First-principles data

magnesium manganese tin oxide (MgMn2Sn2O5) [Cm] by HISS (remark: not the ground state) → largest on-site spin moment 4.219 Bohr magnetons
C7H5Br2NO2 [P-1], uniaxially strained by -3% along [001] by r2SCAN+D3(BJ) → average volume per atom 12.0 Å^3/atom; vs experiment: unstrained C7H5Br2NO2 (P-1): volume = 12.35 Å³/atom (293 K, diffraction)
Ag2RuBr6 [R-3] by revTPSS → largest on-site spin moment 1.079 Bohr magnetons
Al6P4SbAs [C222] by GGA-PBEsol (remark: doubtful) → conduction-band effective mass 0.30 m0
silver cobalt aluminum telluride (AgCo2AlTe4) [I-42m] by r2SCAN+rVV10 (remark: not the ground state; doubtful) → average volume per atom 25.8 Å^3/atom
intermetallic Fe9Co2Pd [P4/mmm] by GGA-PBEsol → C13 179.4 GPa, C33 279.7 GPa, C44 133.1 GPa, largest on-site spin moment 2.711 Bohr magnetons, Poisson's ratio νH in the Hill approximation 0.310, longitudinal wave speed cL in a polycrystal 6.062 km/s
LiLa2AgO2S2 [P-4m2] by GGA-PBEsol (remark: without LO-TO splitting) → top zone-centre optical mode 472 cm⁻¹
lanthanum nickel manganese silicide (La2Ni3MnSi4) [P-4m2] by GGA-PBEsol → bulk elastic modulus 116 GPa
iridium germanide (IrGe4) [P3121], +2% uniaxial deformation along [11-20], cell otherwise fixed by vdW-DF-cx → D(E) averaged from about 0.4 eV below to about 0.4 eV above EF 0.232 states/eV per atom
BiN2F5 [Immm], (100) in-plane biaxial strain of +3%, no out-of-plane cell relaxation by PET-OMat-S+D3(BJ) (machine-learned potential) → strain energy 1.524 meV/atom, mean in-plane stress σ∥ (positive = tensile) 0.402 GPa
silver aluminium telluride (AgAlTe2) [Pna21] by GGA-PBEsol → calculated band-gap energy 1.21 eV; vs experiment: AgAlTe2 (I-42d): band gap = 2.27 eV
PdNi2In [P4/mmm], +2% biaxial strain in the (001) plane by r2SCAN-L → total magnetic moment per atom 0.17 μB/atom